According to HSE06@PBE, a sheet of W2SSe3 (C2/m) (2 layers) has a theoretical band gap of 1.76 eV. At the DFT (r2SCAN) level, a (100)-oriented surface of Zr2Ga (I4/mcm) (13.2 Å film) shows a theoretical band gap of 0.00 eV. In the lab, bulk Zr2Ga (C16, I4/mcm) shows a band gap of 0 eV (a metal, no gap). According to DFT-PBEsol, a (11-20)-oriented surface of Li3N-type Na3N (4.4 Å film) has a theoretical band gap of 0.00 eV. According to DFT-PBEsol, a (11-20)-oriented surface of CdZnSeTe (R3m) (8.8 Å film) has a theoretical band gap of 1.41 eV. According to DFT-PBEsol, a (11-20)-oriented surface of ordered AlP0.5As0.5 (P3m1) (11.9 Å film) has a theoretical band gap of 1.55 eV. At the PBE0@PBE level, a (0001)-oriented surface of β-Ge3N4 (P63/m) (4.6 Å film) shows a theoretical band gap of 2.19 eV. At the HSE06@PBE level, Ba3SrO2I4 (Cm) shows a theoretical band gap of 4.36 eV. According to hybrid DFT (HSE06), HfO2 (Pca21) has a theoretical band gap of 6.04 eV. Experimentally, HfO2 (phase not stated) has a band gap of 6.0 eV. At the PBE0@PBE level, a (100) film of BaHCl (about 9 Å thick, with Sr for the outermost Ba) shows a theoretical band gap of 5.89 eV. According to DFT-PBE, LaYGeI2 (R3m) has a theoretical band gap of 0.23 eV. According to PBE+D3(BJ), a sheet of MoReSe4 (Pmma) (1 layer) has a theoretical band gap of 0.00 eV. At the LAK level, ordered Ge0.25Si0.75 (R-3) shows a theoretical band gap of 0.16 eV. At the HSE06@PBE level, a (010)-oriented surface of Ga2GeSiO7 (Cm) (8.2 Å film) shows a theoretical band gap of 4.64 eV. At the DFT-PBEsol level, a (11-20)-oriented surface of In3NPSb (P3m1) (8.1 Å film) shows a theoretical band gap of 0.19 eV. According to DFT-PBEsol, Li3Bi (P63/mmc) has a theoretical band gap of 0.38 eV. Experimentally, Li3Bi (Fm-3m) has a band gap of 0.7 eV (thermal gap). At the DFT (LDA) level, SnPt2Se6 (R-3) shows a theoretical band gap of 0.00 eV. According to hybrid DFT (HSE06), Al2B4P5N (Cm) has a theoretical band gap of 1.69 eV. According to hybrid DFT (HSE06), SnW3O8 (Immm) has a theoretical band gap of 0.00 eV. According to DFT (r2SCAN), In6AsP2Sb3 (P31m) has a theoretical band gap of 0.00 eV. At the HSE06@PBE level, the (11-20) surface of InAlSb2 (R3m) (9.1 Å film) shows a theoretical band gap of 1.35 eV. At the DFT-PBEsol level, a (100)-oriented surface of PtGe2 (Pnnm) (5.8 Å film) shows a theoretical band gap of 0.00 eV. When bulk PtGe2 (Pnnm) is measured, the band gap is 0 eV (metallic, no gap). At the PBE+D3 level, a (11-20)-oriented surface of In3PAsSb (P3m1) (6.6 Å film) shows a theoretical band gap of 0.58 eV. At the DFT (r2SCAN) level, the (110) surface of SrCaTe2 (P4/mmm) (19.4 Å film) shows a theoretical band gap of 2.15 eV. According to HSE06@PBE, a sheet of ordered Mg0.5Zn0.5Br2 (C2/m) (3 layers) has a theoretical band gap of 4.62 eV. According to DFT-PBEsol, a (11-20)-oriented surface of α-Zr (6.5 Å film) has a theoretical band gap of 0.00 eV. In experiments on bulk Zr (P63/mmc), the band gap is 0 eV (a metal, no gap). According to HSE06+D3(BJ), the (010) surface of SrCaH4 (Pmc21) (20.8 Å film) has a theoretical band gap of 3.50 eV. According to hybrid DFT (HSE06), a (11-20)-oriented surface of ordered PbS0.5Se0.5 (P3m1) (10.4 Å film) has a theoretical band gap of 0.92 eV. Experimentally, bulk PbS0.5Se0.5 (alloy, Fm-3m) has a band gap of 0.33 eV (300 K). At the DFT (r2SCAN) level, SnGeSiN4 (Cc) shows a theoretical band gap of 2.06 eV. At the hybrid DFT (HSE06) level, Sc2In4AlGaN8 (Amm2) (remark: doubtful: the cells may differ in a second way, such as a distortion that only some of them made, so their differences needn't come from the stated change) shows a theoretical band gap of 1.62 eV. At the PBE+D3(BJ) level, a sheet of ordered GaSe0.5S0.5 (R3m) (3 layers) shows a theoretical band gap of 1.34 eV. At the DFT-PBE level, the (111) surface of L12 MnZn3 (Pm-3m) (4.4 Å film) (remark: not the ground state) shows a theoretical band gap of 0.00 eV. According to LDA (VWN), a (111) film of Ta (about 10 Å thick, with Nb for the outermost Ta) has a theoretical band gap of 0.00 eV.